DFT results

Task: estimate the PBE+D3(BJ) result for a neutral Se vacancy defect (VSe) (site 1 of 3) in Ga$_4$Se$_3$S (space group P3m1) (32-atom host supercell).
Answer: calculated widest gap near the Fermi level 0.370 eV and calculated gap between filled and empty levels 0.370 eV

In the lab, WMoS2Se2 (alloy, P63/mmc) shows an optical gap of 1.74 eV (nanostructure, UV-Vis absorbance).
Task: estimate the PBE+D3(BJ) result for WMoS$_2$Se$_2$ (space group Cm).
Answer: calculated smallest direct gap 1.294 eV

Task: estimate the GGA-PBE result for Ge on the In site (GeIn) in Al$_3$In (space group I4/mmm) (1 of 9 replaced) (remark: doubtful).
Answer: density of states within about 0.4 eV of the Fermi level 0.382 states/eV per atom

Q: What does GGA-PBE give for the AgBiAsI (11$\bar{2}$0) surface (space group R3m) (thickness t = 10.4 Å) (remark: doubtful: the cells may differ in a second way, such as a distortion that only some of them made, so their differences needn't come from the stated change)?
A: The electron affinity is 4.34 eV.

Q: What does PET-OMat-S (machine-learned potential) give for AgRh$_3$ (space group Pm$\bar{3}$m)?
A: The formation energy is 0.28 eV per atom.

Q: What does LDA give for the AlBNP (010) surface (space group Cm) (thickness t = 7.7 Å)?
A: The ionization potential is 4.61 eV.

Task: estimate the GGA-PBE result for the IrCo (10$\bar{1}$0) surface (space group P6$_3$/mmc) (thickness t = 9.2 Å) (remark: not the ground state).
Answer: density of states within about 0.2 eV of the Fermi level 1.500 states/eV per atom, spin polarisation near the Fermi level -22.30 % and largest spin moment on one atom 1.761 μB

Q: What does r²SCAN give for BiSbTe3 (space group C2/m)?
A: The formation energy is -0.02 eV per atom.

Task: estimate the r²SCAN result for the Sn$_2$Ge$_2$C (010) surface (space group Cm) (thickness t = 7.9 Å).
Answer: electron affinity 4.26 eV

Q: What does GGA-PBE give for SrSi (space group Cmcm)?
A: The density of states within about 0.2 eV of the Fermi level is 0.369 states/eV per atom.

Task: estimate the GGA-PBE result for the MgInAl$_2$Si$_2$ (100) surface (space group Pmn2$_1$) (thickness t = 6.0 Å).
Answer: density of states within about 0.2 eV of the Fermi level 0.244 states/eV per atom

Measurements on bulk CsCl (Pm-3m) find a band gap of 8.3 eV.
Task: estimate the HSE result for the alpha-CsCl (110) surface (space group Pm$\bar{3}$m) (thickness t = 5.6 Å).
Answer: calculated band gap 5.38 eV

Task: estimate the GGA-PBEsol result for a neutral O vacancy defect (VO) (site 1 of 2) in CdZnSiO$_4$ (space group I2$_1$2$_1$2$_1$) (28-atom host supercell).
Answer: largest shift of a host atom 0.603 Å

Q: What does GGA-PBE give for Pb$_4$TeSe$_3$ (space group Pm$\bar{3}$m)?
A: The formation energy is -0.50 eV per atom.

As measured, GaP0.75As0.25 (alloy, F-43m) has a band gap of 2.12 eV (300 K, indirect, single-crystal epitaxial film, optical measurement).
Q: What does WC give for Ga$_4$P$_3$As (space group P3m1)?
A: The calculated widest gap near the Fermi level is 0.838 eV and the calculated gap between filled and empty levels is 0.838 eV.

Q: What does r²SCAN give for MgCdZnS$_3$ (space group C222$_1$) (remark: doubtful: it includes the strain energy of another functional's geometry)?
A: The energy of mixing from Cd2ZnS3 and Mg2ZnS3 in the I-4m2 structure is -1.050 meV/atom.